CoNiSi4 [P4/nmm]
functional: DFT-PBE
DOS near E_F (about ±0.4 eV): 0.203 states/eV per atom

Ti2GeSi3 [P2/c], +3% biaxial strain in the (001) plane
functional: DFT-PBEsol
DOS near E_F (about ±0.4 eV): 0.361 states/eV per atom
energy relative to the unstrained structure: 21.78 meV atom⁻¹
average in-plane normal stress (+ tensile, − compressive): 7.923 GPa

hexagonal Sn2SSe3 [#187]
functional: PBE+D3(BJ)
remark: doubtful: it relaxed to a cell whose proportions differ from the given one's by over 8%
DOS near E_F (about ±0.4 eV): 0.436 states/eV per atom

orthorhombic Al3TiLa2O9 [#65], at a pressure of 3 GPa
functional: DFT-PBE
DOS near E_F (about ±0.4 eV): 0.152 states/eV per atom
spin polarisation of the electronic states near the Fermi level: 99.94 %
maximum atom-resolved spin moment: 1.134 Bohr magnetons

trigonal AlB5N6 [#156]
functional: r2SCAN+D3(BJ)
DOS near E_F (about ±0.4 eV): 0.105 states/eV per atom

orthorhombic PVO4 [#65], +1.2% equibiaxial strain in (001)
functional: DFT-PBEsol
DOS near E_F (about ±0.4 eV): 0.373 states/eV per atom
maximum atom-resolved spin moment: 1.046 Bohr magnetons
energy relative to the unstrained structure: 4.089 meV atom⁻¹
average in-plane normal stress (+ tensile, − compressive): 6.053 GPa
lab value: unstrained PVO4 (Cmcm): ordered moment 0.8 μB (for V, 2 K, neutron powder diffraction)

orthorhombic WHfC [#62]
functional: DFT (r2SCAN)
DOS near E_F (about ±0.4 eV): 0.386 states/eV per atom

orthorhombic VThB4 [#65]
functional: DFT (r2SCAN)
DOS near E_F (about ±0.4 eV): 0.248 states/eV per atom
G_H: 186.2 GPa
E_Hill: 433.8 GPa
Hill-averaged Poisson ratio: 0.165
longitudinal acoustic velocity (polycrystalline average): 7.502 km s⁻¹
polycrystalline shear wave velocity: 4.753 km s⁻¹

orthorhombic Ti3HfN2 [#31], +2.4% equibiaxial strain in (001), other strain components zero
functional: WC
DOS near E_F (about ±0.4 eV): 0.551 states/eV per atom

TaWN2 [Pmm2], -0.75% biaxial strain in the (001) plane
functional: DFT-PBEsol
DOS near E_F (about ±0.4 eV): 0.383 states/eV per atom

rhombohedral TiZr2HfS8 [#160]
functional: DFT-PBEsol
DOS near E_F (about ±0.4 eV): 0.314 states/eV per atom

VW2MoS8 [P3m1], on the lattice of TaW2MoS8
functional: DFT-PBE
DOS near E_F (about ±0.4 eV): 0.139 states/eV per atom
spin polarisation of the electronic states near the Fermi level: -28.27 %
maximum atom-resolved spin moment: 1.021 Bohr magnetons

tetragonal PdCoFeMn [#99]
functional: RPBE
DOS near E_F (about ±0.4 eV): 1.023 states/eV per atom
maximum atom-resolved spin moment: 3.248 Bohr magnetons

InMnO3 [Pnma]
functional: DFT-PBEsol
DOS near E_F (about ±0.4 eV): 0.213 states/eV per atom
spin polarisation of the electronic states near the Fermi level: 54.59 %
maximum atom-resolved spin moment: 3.232 Bohr magnetons
lab value: InMnO3 (hexagonal manganite, P63cm): ordered moment 3.25 μB (for Mn, 1.5 K, neutron powder diffraction)

trigonal Nb2HfSnS8 [#156]
functional: r2SCAN+D3(BJ)-ATM
DOS near E_F (about ±0.4 eV): 0.330 states/eV per atom

rhombohedral Nb3Ti4ZrN8 [#160], uniaxial strain ε = +2% along [0001]
functional: DFT (LDA)
DOS near E_F (about ±0.4 eV): 0.399 states/eV per atom
energy relative to the unstrained structure: 4.479 meV atom⁻¹
σ (uniaxial, tension positive): 7.048 GPa